Calculated properties

Crystal, Case, observed, Method, Least direct gap by G0W0 from r2SCAN [eV], Excess of the least direct gap over the band gap by G0W0 from r2SCAN [eV]
chalcopyrite silver aluminium sulfide, start: r²SCAN, "band gap = 3.13 eV (single crystal, room-temperature gap)", G₀W₀@r2SCAN, 3.44, 0.00